Calculated properties

* YSc2Ga3N6 [C2]: PET-OMat-S (machine-learned potential) volume 11 Å³ per atom
* MoSSe [P63mc], +0.75% biaxial strain in the (0001) plane: PBE+D3(BJ) volume 19 Å³ per atom
* Pb$_2$NbTiO$_6$ [P4/mmm, tetragonal]: r2SCAN volume 13 Å³ per atom
* Ca$_2$SiO$_4$ [P2$_1$/c, monoclinic], -4.5% uniaxial strain along [100]: rigid-ion Morse (force field) volume 14 Å³ per atom; vs experiment: unstrained Ca2SiO4 (P21/c): volume = 12.32 Å³/atom (diffraction)
* Cu [Fm-3m]: rev-vdW-DF2 volume 12 Å³ per atom; vs experiment: volume = 11.60 Å³/atom (diffraction)
* ordered In$_{0.2}$Ga$_{0.4}$Al$_{0.4}$Sb [Imm2, orthorhombic], +2% biaxial strain in the (100) plane: PBEsol volume 31 Å³ per atom
* NbWMo$_2$Ge$_8$ [Pmmm, orthorhombic], +2% uniaxial strain along [100]: MACE-MPA-0 (machine-learned potential) volume 16 Å³ per atom
* Li$_2$Sn$_2$C$_3$ [R3m, rhombohedral]: PBEsol volume 14 Å³ per atom